DFT results

Crystal  Space group  Case  Theory  Bulk modulus [GPa]  observed
ordered In0.5Al0.5P  No. 115  under uniaxial strain of +0.8% in the [110] direction  DFT-PBEsol  76  -
lithium niobite (LiNbO2)  -  -  DFT-PBEsol  166  -
ordered Ge0.75Si0.25  No. 156  -3% equibiaxial strain in (0001)  DFT-PBEsol  93  -
CdSe  P63/mmc  -  DFT-PBEsol  71  CdSe (P63mc): bulk modulus 55 GPa
Na3As-type Li3P  -  -  DFT-PBEsol  42  bulk modulus 30 GPa (hexagonal Na3As-type, powder, 300 K, XRD pressure-volume data)
ordered K2Se0.5S0.5  No. 123  -  DFT-PBEsol  19  -
ordered Si0.5Sn0.5  No. 187  +2.25% equibiaxial strain in (0001)  DFT-PBEsol  52  -
antifluorite Na2Se  -  -  DFT-PBEsol  25  -